C2H3MnN9O (P21/c): theory against experiment

Volume
- expt.: 10.25 Å³/atom (296 K, diffraction)
- expt.: 10.28 Å³/atom (293 K, diffraction)
- calculated, r²SCAN+rVV10: 9.74 Å³/atom